crystal	symmetry	system	theory	result	measured
Al2PAs	Pmc21	+1% uniaxial strain along [100]	DFT (r2SCAN)	unit-cell edge length a 3.973 Å; b-axis lattice constant 6.787 Å; length of lattice vector c 6.453 Å; calculated density 3.051 g/cm3; average nearest-neighbor distance ⟨d_NN⟩ 2.395 Å; shortest P–X distance (X in the first shell) 2.371 Å	-
HfZr₂C₃	P3m1, trigonal	-1.6% (0001) biaxial strain	hybrid DFT (HSE06)	unit-cell edge length a 3.520 Å; length of lattice vector c 8.892 Å; calculated density 6.909 g/cm3; average nearest-neighbor distance ⟨d_NN⟩ 2.173 Å; shortest C–X distance (X in the first shell) 2.168 Å; maximum first-shell C–neighbour separation r_max 2.202 Å	-
SnGe₄Se₄Te	R3m, rhombohedral	-	DFT (r2SCAN)	unit-cell edge length a 4.029 Å; length of lattice vector c 54.38 Å; calculated density 5.557 g/cm3; average nearest-neighbor distance ⟨d_NN⟩ 2.707 Å; shortest Se–X distance (X in the first shell) 2.657 Å; maximum first-shell Se–neighbour separation r_max 3.172 Å	-
stannite Cu₂MnGeSe₄	-	-	DFT (r2SCAN)	unit-cell edge length a 5.680 Å; length of lattice vector c 11.06 Å; calculated density 5.308 g/cm3; average nearest-neighbor distance ⟨d_NN⟩ 2.422 Å; mean bond length at the Cu site for 4-fold coordination 2.403 Å	Cu2MnGeSe4 (orthorhombic, Pmn21): density 5.27 g/cm³ (experimental density)
AlB₂	P6/mmm, hexagonal	-	DFT (r2SCAN)	unit-cell edge length a 2.994 Å; length of lattice vector c 3.259 Å; calculated density 3.190 g/cm3; average nearest-neighbor distance ⟨d_NN⟩ 1.944 Å; mean bond length at the Al site for 12-fold coordination 2.376 Å	a = 3.006, c = 3.247 Å (AlB2 type), density 3.19 g/cm³ (298 K)
CuGaC₄N₄	P4̄3m, cubic	-	DFT (r2SCAN)	unit-cell edge length a 5.811 Å; calculated density 2.009 g/cm3; average nearest-neighbor distance ⟨d_NN⟩ 1.311 Å; shortest Cu–X distance (X in the first shell) 1.926 Å; maximum first-shell Cu–neighbour separation r_max 1.926 Å	a = 5.729 Å (X-ray powder diffraction)
Zr₃Mo	Immm, orthorhombic	-	DFT (r2SCAN)	unit-cell edge length a 3.421 Å; b-axis lattice constant 4.952 Å; length of lattice vector c 9.955 Å; calculated density 7.278 g/cm3; average nearest-neighbor distance ⟨d_NN⟩ 2.821 Å	-
Ba₂Br₅	Ibam, orthorhombic	-2.25% (001) biaxial strain	DFT (r2SCAN)	unit-cell edge length a 8.468 Å; b-axis lattice constant 16.64 Å; length of lattice vector c 6.361 Å; calculated density 4.996 g/cm3; average nearest-neighbor distance ⟨d_NN⟩ 3.214 Å; shortest Br–X distance (X in the first shell) 3.180 Å	-
TiGe	Cmcm	-	DFT (r2SCAN)	unit-cell edge length a 3.620 Å; b-axis lattice constant 9.569 Å; length of lattice vector c 3.688 Å; calculated density 6.263 g/cm3; average nearest-neighbor distance ⟨d_NN⟩ 2.560 Å	TiGe (orthorhombic, Pmm2): density 5.86 g/cm³
orthorhombic SiS₂	-	-	r²SCAN+D3(BJ)	unit-cell edge length a 5.499 Å; b-axis lattice constant 9.601 Å; length of lattice vector c 5.517 Å; calculated density 2.103 g/cm3; average nearest-neighbor distance ⟨d_NN⟩ 2.131 Å	a = 5.564 Å (structure determination, on the paper's own axes), density 2020 kg/m³ (298 K)
Sc₃Sb₂Se	Immm, orthorhombic	under uniaxial strain of -3.6% in the [100] direction	DFT (r2SCAN)	unit-cell edge length a 3.903 Å; b-axis lattice constant 5.786 Å; length of lattice vector c 12.42 Å; calculated density 5.415 g/cm3; average nearest-neighbor distance ⟨d_NN⟩ 2.821 Å; shortest Se–X distance (X in the first shell) 2.771 Å	-
LaPtGe2Sn	I4mm	-	DFT (r2SCAN)	unit-cell edge length a 4.679 Å; length of lattice vector c 10.13 Å; calculated density 8.959 g/cm3; average nearest-neighbor distance ⟨d_NN⟩ 2.704 Å	-